Formula  Symmetry  System  measured  Functional  Remark  Result
Rb2KVF6  No. 225  -  volume 17.36 Å³/atom (diffraction)  LDA  -  volume 16 A^3/atom
GaB5N4P2  No. 38  -  -  r²SCAN+D3(BJ)  -  calculated E_g^dir 1.230 eV
ordered Si0.5Ge0.5  No. 187  (10-10)-plane biaxial strain: +2.4%, cell clamped out of plane  -  GFN1-xTB (tight binding)  -  total energy per atom referenced to zero strain 14.11 meV per atom; average in-plane stress (σ_xx + σ_yy)/2 (tensile > 0) 3.798 GPa
HfSi3O8  C222  -  -  PBEsol  doubtful  effective mass of electrons 0.45 m_e